Computed values

compound & symmetry & system & lab value & functional & remark & top optical phonon [cm-1] \\
\hline
α-Zr & P63/mmc & -2.4% biaxial strain in the (0001) plane & - & ADP (force field) & without LO-TO splitting & 175 \\
HfZrN₂ & P6̄m2, hexagonal & - & - & PET-OMAD-S (machine-learned potential) & without LO-TO splitting & 636 \\
LaLuF6 & P2/m & on the lattice of YLuF6 & - & PBEsol & without LO-TO splitting & 574 \\
InGa₃AlN₅ & Cm, monoclinic & - & - & SevenNet-l3i5+D3(BJ) (machine-learned potential) & without LO-TO splitting & 710 \\
CsCl-type AlRh & - & - & - & MACE-MPA-0 (machine-learned potential) & without LO-TO splitting & 262 \\
B₂AlP₂As & P3m1, trigonal & - & - & PBE+D3 & without LO-TO splitting & 754 \\
YLuSi₂O₇ & C2, monoclinic & - & - & MACE-MPA-0+D3(BJ) (machine-learned potential) & without LO-TO splitting & 1051 \\
AuCu3-type YSn₃ & Pm3̄m, cubic & - & - & PBEsol & without LO-TO splitting & 152 \\
Hg4SnSeTe4 & R3m & - & - & PET-OMAD-S (machine-learned potential) & without LO-TO splitting & 135 \\
Co4C2AsCl & P-6m2 & - & - & PET-OMat-S (machine-learned potential) & without LO-TO splitting & 530 \\
NaGe₂N₃ & Cmc2₁, orthorhombic & -1.5% uniaxial deformation along [010] & - & PBE & without LO-TO splitting & 868 \\
beta-GaN & - & (001) in-plane biaxial strain of +1.2% & unstrained GaN (F-43m): highest zone-centre phonon 552 cm⁻¹ & PBEsol & without LO-TO splitting & 527 \\
LaAgBiSb & P4/nmm, tetragonal & - & - & PBE & without LO-TO splitting & 139 \\
TaCoNiAl & P4mm, tetragonal & - & - & PET-OMat-S (machine-learned potential) & without LO-TO splitting & 327 \\
TiHfCSi & R3m, rhombohedral & - & - & SevenNet-l3i5 (machine-learned potential) & without LO-TO splitting & 569 \\
ThCu₂ & P6/mmm, hexagonal & - & - & PET-OMat-S (machine-learned potential) & without LO-TO splitting & 193 \\